Computed values

With DFT-r2SCAN, we obtain for the (101) surface of Cs2In7Sb (P-4m2) a surface energy γ of 0.37 J m⁻².
Calculations on CdZn3Se4 (No. 215) with full matrix elements in PBEsol, on HSE06's bands yield a mobility of electrons from a full-matrix-element calculation of 790 cm2/V·s and a μ_p (full-matrix-element calculation) of 60 cm2/V·s.
Calculations on the (332) surface of C16 Zr2Ni (I4/mcm) (no spin) with DFT-r2SCAN yield a surface energy γ of 1.92 J m⁻².
With DFT-r2SCAN, we obtain for Ba3SbBO3 (No. 194) a cell volume per atom of 24.8 A^3/atom.
Calculations on Mg3TeO6 (R-3) with DFT-HSE06 yield a theoretical smallest valence-to-conduction band separation at the same k-point of 5.34 eV and a theoretical E_g (with SOC) of 5.11 eV.
With DFT-PBEsol, we obtain for Sr4As2O (I4/mmm) a bulk modulus B of 51 GPa.
With DFT-PBEsol, we obtain for Ti3GeC2 MAX phase a 300 K nanowire resistivity for a square cross section 8 nm on a side of 27.3 micro-ohm cm.
Calculations on In2SnSe4 (No. 62) (carriers: holes) with DFT-HSE06 yield a hole mass m_h along the lowest-mass direction with the HSE06 hybrid functional of 1.17 m₀, a HSE06-calculated hole mass m_h along the highest-mass direction of 2.06 m₀, an assured hole density-of-states effective mass (HSE06) of 2.10 m₀, a hole Fermi surface complexity factor (HSE06) of 2.0, an assured N_v*K* for holes (HSE06) of 1.7 and a smallest HSE06 direct gap between the top two valence bands near the band edge of 0.00 eV.
With a thermal average over PBEsol's bands (fitted to HSE06's, with spin-orbit coupling), we obtain for chalcopyrite-type NaPN2 an electron conductivity mass m*_c of 0.87 m₀.
Calculations on Ta12MoO33 (No. 5) with r²SCAN+rVV10 yield a shear modulus of 79 GPa and a Young's modulus of 209 GPa.
With DFT-r2SCAN, we obtain for barium metatantalate (No. 225) an E_form of -3.21 eV atom⁻¹.
With r²SCANh, of the electrons alone, at long wavelengths, we obtain for CuGaSnS4 (No. 82) a Δn of 0.044 and a refractive index (RI) of 2.528.
Calculations on MgHf3O (Cmcm) with isotropic Eliashberg theory in r²SCAN yield a T_c obtained from the isotropic Eliashberg equations with the r²SCAN functional of 0.3 K.
With HSEsol, we obtain for HgTeO4 (No. 13) an E_form of -0.78 eV atom⁻¹.
With HSE06, on the structure from r²SCAN, of the electrons alone, at long wavelengths, we obtain for Ba2CuScO4 (P4/mmm) a birefringence Δn calculated with HSE06 of 0.020 and a refractive index from the HSE06 hybrid functional of 2.016.
With DFT-r2SCAN, we obtain for LaRu2Si2 (No. 139) a shear modulus of 79 GPa and a Young's modulus of 197 GPa.
With r²SCAN+rVV10, we obtain for a (116)-oriented surface of chalcopyrite-ordered Ga2SbAs a surface energy γ of 0.87 J m⁻².
Calculations on AgGaSnSe4 (I-4) with DFT-r2SCAN yield a κ_L along the highest-κ direction at room temperature (r2SCAN, BTE) of 2.25 W m⁻¹ K⁻¹.
Calculations on CaV2O5 (No. 59) with r²SCAN+U yield a largest local moment of 0.71 μ_B, a J_s of 0.00 T and a magnetic energy difference ΔE = E_other − E_FM (lowest-energy other order) of -15 meV per magnetic atom.
Calculations on CdAlSbTe (R3m) (carriers: holes, per-atom: 0.1) with DFT-PBEsol yield a SC transition temperature (hole-doped, 0.1 h⁺/atom) of 0.0 K, an anisotropic T_c at a doping of 0.1 holes per atom of 0.0 K, an electron-phonon coupling constant λ at a doping of 0.1 holes per atom of 0.33 and a logarithmically averaged phonon frequency ω_ln for hole doping of 0.1 per atom of 9.5 meV.
With DFT-r2SCAN, we obtain for WMo (No. 129) a phonon-limited resistivity at room temperature along the most conductive direction (r2SCAN) of 6.13 micro-ohm cm.
With isotropic Eliashberg theory in r²SCAN, we obtain for BaRhIn4 (No. 51) a superconducting critical temperature T_c from the isotropic Eliashberg equations of 0.0 K.
Calculations on a (110)-oriented surface of Y5Ga2O2 (No. 74) with DFT-r2SCAN yield a surface energy γ of 1.04 J m⁻².
With DFT-r2SCAN, we obtain for Rb2LiTbCl6 (No. 87) an E_form of -2.42 eV atom⁻¹.
With r²SCAN with the gap of HSE06, with independent particles, we obtain for Sc2V3O8 (No. 36) an imaginary refractive index k of the film at 365 nm of 0.05 and a film RI at 365 nm of 2.00.
With Meep, on r²SCAN with the gap of HSE06, we obtain for GaAlSb2 (No. 115) an efficiency η of a metalens zone (λ = 532 nm) of 11.2 %.
Calculations on a (10-14)-oriented surface of Sc2SbTe (No. 166) with DFT-r2SCAN yield a surface energy γ of 0.49 J m⁻².
Calculations on orthorhombic lanthanum indate (No. 62) with DFT-r2SCAN yield a largest principal value of the lattice thermal conductivity tensor at room temperature calculated with the r²SCAN functional of 3.99 W m⁻¹ K⁻¹.
Calculations on magnesium phosphide (No. 206) with r²SCAN+rVV10 yield a cell volume per atom of 21.5 A^3/atom. In the lab, it shows a volume of 21.65 Å³/atom (diffraction).
With DFT-HSE06, we obtain for ZnAuF5 (No. 2) a theoretical VBM–CBM gap of 3.84 eV.
Calculations on the (120) surface of orthorhombic InS (Pnnm) with DFT-r2SCAN yield a surface energy γ of 0.56 J m⁻².
With DFT-HSE06, we obtain for MgCdSe2 (P-4m2) a theoretical VBM–CBM gap of 2.50 eV.